{"compound": "triclinic Al2 Cd1 Se6 Zn2", "space_group": "P1", "method": "DFT (PBEsol)", "hole effective mass m_h* harmonically averaged over directions [m_0]": 0.923, "G_H [GPa]": 20.62, "Young's modulus (Voigt–Reuss–Hill average) [GPa]": 52.94, "highest Gamma-point phonon wavenumber of the calculated cell [1/cm]": 356.8, "formation energy referenced to the R3 phases of Zn₃Al₂Se₆ and Cd₃Al₂Se₆ [meV atom⁻¹]": 1.103, "Poisson's ratio (Hill)": 0.284}
{"compound": "rhombohedral F2 Lu2 O1 Se1", "space_group": "R3̄m", "system": "biaxial ε_∥ = +1%, (112̄0) plane", "method": "DFT (PBEsol)", "energy relative to the unstrained structure [meV atom⁻¹]": 1.718, "avg. in-plane stress (+ = tension) [GPa]": 1.850}
{"compound": "CsKPdGe2", "space_group": "P-6m2", "system": "+1% biaxial strain in the (10-10) plane", "method": "SOGGA", "lowest optical phonon frequency at Γ (imaginary shown as negative) [1/cm]": 23.32}
{"compound": "Mg2Lu2Zr", "space_group": "I4/mmm", "method": "PET-OMAD-S (machine-learned potential)", "remark": "without LO-TO splitting", "top zone-centre optical mode [1/cm]": 240}
{"compound": "NbSiP", "space_group": "P4/nmm", "system": "+3% shear strain between [001] and [110]", "method": "PET-OMAD-S (machine-learned potential)", "remark": "without LO-TO splitting", "top zone-centre optical mode [1/cm]": 460}
{"compound": "M-type lutetium tantalate", "space_group": "C2/c", "system": "biaxial ε_∥ = -2.4%, (001) plane", "method": "HSE06+BSE", "remark": "doubtful", "binding energy E_b of the lowest-energy direct exciton [eV]": 0.698, "energy of the first bright exciton [eV]": 5.211, "real part of the complex refractive index at 589 nm with excitonic effects": 2.204}
{"compound": "rhombohedral Sb2 Se2 Te1", "space_group": "R3̄m", "system": "external pressure of 3 GPa", "method": "HSE06+D3(BJ)", "calculated energy band gap [eV]": 0.38}
{"compound": "trigonal C5 Cr1 Si3 Ti1", "space_group": "P3m1", "system": "biaxial ε_∥ = -1%, (0001) plane", "method": "DFT (r2SCAN)", "volume [Å^3/atom]": 10.9}
{"compound": "CuHg2InSe4", "space_group": "Cm", "method": "WC", "remark": "doubtful: it includes the strain energy of another functional's geometry", "E_f [eV per atom]": -0.29}
{"compound": "tetragonal Co1 Nb4 Pd1 Ti6", "space_group": "I4/mmm", "system": "biaxial ε_∥ = +1.5%, (110) plane", "method": "DFT (r2SCAN)", "remark": "doubtful", "energy relative to the unstrained structure [meV atom⁻¹]": 2.096}
{"compound": "rhombohedral Cu4 Sb2 Sr1", "space_group": "R3̄m", "method": "DFT (PBEsol)", "remark": "without LO-TO splitting", "top zone-centre optical mode [1/cm]": 196}
{"compound": "nickel(II) orthosilicate spinel", "system": "(110) plane strained biaxially by +1.6%, remaining dimensions unchanged", "method": "SevenNet-0 (machine-learned potential)", "remark": "without LO-TO splitting", "top zone-centre optical mode [1/cm]": 765, "expt.": "unstrained Ni2SiO4 (spinel, Fd-3m): highest zone-centre phonon = 849 cm⁻¹ (Raman)"}
{"compound": "orthorhombic Cd1 P1 Sb1 Sn1", "space_group": "I2₁2₁2₁", "method": "hybrid DFT (HSE06)", "calculated lowest direct bandgap [eV]": 0.332}
{"compound": "cubic Cs1 K1 P1 Rb1", "space_group": "F4̄3m", "method": "hybrid DFT (HSE06)", "calculated lowest direct bandgap [eV]": 1.812}
{"compound": "RhPt", "space_group": "R-3m", "method": "rVV10", "basal-plane resistivity scaling figure of merit (ρ_0λ) [10⁻¹⁶ Ω m²]": 3.695, "ρ_0 × λ (∥ c) [10⁻¹⁶ Ω m²]": 3.637}
{"compound": "orthorhombic Au2 K1 Rb1 S1 Se1", "space_group": "Amm2", "system": "biaxial ε_∥ = -1%, (001) plane", "method": "TPSSh", "calculated lowest direct bandgap [eV]": 2.889}